| Crystal | Space group | Theory | Calculated band gap [eV] | observed |
|---|---|---|---|---|
| lead bromide | R-3m | HSE06 | 3.38 | PbBr2 (Pnma): band gap = 4.23 eV (from exciton spectrum) |
| CsZnSb<sub>2</sub> | P2<sub>1</sub>/c | HSE06 | 0.85 | - |
| chromium(III) sulfide | Immm | r²SCAN+rVV10 | 0.63 | Cr2S3 (R-3): band gap = 0.98 eV (powder, UV-Vis absorption) |
| LiSrAs | Pnma | DD-r²SCANH with spin-orbit coupling | 1.86 | - |